ZrPt3Si3Ge in Pm, #6, (001) plane strained biaxially by -2%
functional: vdW-DF-cx
density of states within about 0.2 eV of the Fermi level: 0.465 states/eV per atom

ordered Ge0.5Si0.5O2 in C2, #5, (001) plane strained biaxially by +0.75%
functional: PBEsol
energy relative to the unstrained cell: 0.164 meV/atom
mean in-plane stress, positive in tension: 0.457 GPa

cubic perovskite KMnF3 in Pm-3m, spins ferromagnetic
functional: r2SCAN
largest spin moment on one atom: 4.623 μB
measured: KMnF3 (perovskite, Pm-3m): ordered moment 5 μB (for Mn)

cubic barium titanate, +0.5% [110] uniaxial strain
functional: GLLB-SC
remark: doubtful
hole mass (harmonic mean over directions): 1.360 m_e

In2Al3P5 in Imm2, +2% biaxial strain in the (100) plane, other dimensions held
functional: PBEsol
calculated smallest direct gap: 1.180 eV

Ge2VSbTe5 in P3m1, #156, (0001) plane strained biaxially by -2.25%
functional: SCAN
density of states within about 0.2 eV of the Fermi level: 0.357 states/eV per atom
spin polarisation near the Fermi level: 81.40 %
largest spin moment on one atom: 2.352 μB

YScInN3 in C2/m, #12
functional: r2SCAN
mean distance from the In site to its 6 nearest neighbours: 2.355 Å

MgCd2ZnSe4 in I-4
functional: GLLB-SC
mean electron mass: 0.15 electron masses

Tl6NI3 in Fm-3m, #225
functional: PET-MAD-S 1.6 (machine-learned potential)
remark: without LO-TO splitting
top optical phonon: 120 cm⁻¹

defect chalcopyrite cadmium gallium telluride
functional: GLLB-SC
mean electron mass: 0.13 electron masses

ordered Si0.5Ge0.5 in P3m1, #156, at 3 GPa
functional: PET-OMAD-S (machine-learned potential)
remark: without LO-TO splitting
top optical phonon: 494 cm⁻¹
measured: Si0.5Ge0.5 (diamond-type random alloy, Fd-3m): highest zone-centre phonon 490 cm⁻¹ (film, 300 K, Raman scattering)

scandium aluminate in R3c, #161
functional: WC
calculated band gap: 4.7 eV

baddeleyite-type titanium dioxide
functional: PBE
energy of formation: -3.0 eV per atom
measured: TiO2 (P42/mnm): formation enthalpy -943.9 kJ/mol, or -3.261 eV/atom (298 K, CODATA review of thermochemical data)

antiperovskite Sc3InB in Pm-3m, #221
functional: PBEsol
volume: 20 Å³ per atom
measured: volume 18.96 Å³/atom (diffraction)

MgO in Fm-3m
functional: SevenNet-0 (machine-learned potential)
volume: 10 Å³ per atom
measured: volume 9.34 Å³/atom (300 K, diffraction)

LaCeB8C4 in I4/mmm
functional: PET-OMat-S (machine-learned potential)
bulk modulus: 220 GPa

ordered AlP0.375As0.625 in Pm, #6, -3.6% [001] uniaxial strain
functional: PET-OMat-S (machine-learned potential)
volume: 22 Å³ per atom

ScVGe4 in F222, #22, (010) plane strained biaxially by +1%
functional: PBE
density of states within about 0.2 eV of the Fermi level: 0.468 states/eV per atom
energy relative to the unstrained cell: 2.718 meV/atom
mean in-plane stress, positive in tension: 2.759 GPa

Cu6SnGa in Pmm2, #25
functional: PET-MAD-S 1.6 (machine-learned potential)
energy of formation: 0.0 eV per atom

CrNiSb in P-62m, #189
functional: PBEsol
volume: 15 Å³ per atom

BaSrHf2O6 in P4/mmm, +2% biaxial strain in the (001) plane
functional: PBE
calculated band gap: 3.5 eV

K2LiFeO3 in Cmme, #67
functional: r2SCAN
net moment: 0.0 μB per atom

BaCdOS in R3m, #160, at the lattice parameters of BaSrOS
functional: HSE06@PBE
calculated band gap: 2.4 eV

lithium thioindate in R3m, #160
functional: PET-OMat-S (machine-learned potential)
bulk modulus: 32 GPa